DFT results

Sr$_2$SnTiO$_6$ (P4/mmm) (initial symmetry P4mm) was studied in rigid-ion Morse (force field), where its volume equals 12.8 Å³ per atom. Within PBEsol, Ca3AsSb (Pm-3m) (remark: without LO-TO splitting) is found to have a highest zone-center phonon of 316 cm⁻¹. B20 cobalt monosilicide was studied in PBEsol, where its lowest optical phonon at the zone centre (negative if imaginary) equals 203.2 cm⁻¹. Al$_3$B$_5$As$_8$ (Cm) (under biaxial strain of +2% in the (010) plane, other dimensions fixed) was studied in r²SCAN, where its density of states within about 0.4 eV of the Fermi level equals 0.086 states/eV per atom, its energy relative to the unstrained cell equals 10.24 meV/atom and its mean in-plane stress, positive in tension equals 4.474 GPa. An atomically thin sheet of VSnS$_4$ (with the lattice vectors of VSnSe$_4$) was studied in PBEsol (remark: doubtful), where its magnetic moment equals 0.13 μB per atom. Within r²SCAN, La$_3$Sb$_3$V$_2$O$_{14}$ (P1) is found to have a largest spin moment on one atom of 2.610 μB. Within PBE+D3(BJ), Ruddlesden–Popper Sr$_3$Co$_2$O$_5$Cl$_2$ (+1.5% axial strain along [110] at fixed cross-section) is found to have a density of states within about 0.4 eV of the Fermi level of 0.586 states/eV per atom, a spin polarisation near the Fermi level of -67.05 %, an energy relative to the unstrained cell of 1.843 meV/atom and a uniaxial stress, positive in tension of 2.309 GPa. Within revPBE, InCu$_2$Sb (P$\bar{6}$m2) is found to have a density of states within about 0.2 eV of the Fermi level of 0.320 states/eV per atom and a mean Fermi velocity of 9.736 10⁵ m/s. Within WC, Hf2NbCN2 (Immm) (remark: doubtful: it includes the strain energy of another functional's geometry) is found to have a formation energy of -1.62 eV per atom. MnZnO$_2$ (P$\bar{6}$m2) was studied in PBEsol (remark: not the ground state), where its density equals 5.302 g/cm³, its mean distance to the nearest neighbour equals 2.051 Å, its lattice constant a equals 3.553 Å, its lattice constant c equals 4.365 Å and its mean distance from the O site to its 5 nearest neighbours equals 2.104 Å. NbWS$_2$Te$_2$ (P$\bar{6}$m2) (+2.25% [11$\bar{2}$0]/[0001] shear strain) was studied in LAK, where its density of states within about 0.2 eV of the Fermi level equals 0.784 states/eV per atom. Within WC, Si$_3$CGe$_2$ (P3m1) is found to have a density of states within about 0.2 eV of the Fermi level of 0.140 states/eV per atom. A sheet of ZrPtS2Se2 (+3% uniaxial strain in its plane, at right angles to a shortest lattice vector, other dimensions held) was studied in revPBE, where its calculated smallest direct gap equals 0.864 eV. Within MACE-MPA-0 (machine-learned potential), YScGa$_2$O$_6$ (R3) is found to have a lowest optical phonon at the zone centre (negative if imaginary) of 137.1 cm⁻¹. A sheet of BN was studied in PBE, where its ionization energy equals 5.82 eV. When Si (P63/mmc) is measured, the highest zone-centre phonon is 516 cm⁻¹ (4-layer polytype, powder, Raman at room temperature). hexagonal diamond elemental silicon (P6$_3$/mmc) was studied in LDA (remark: without LO-TO splitting), where its highest zone-center phonon equals 516 cm⁻¹.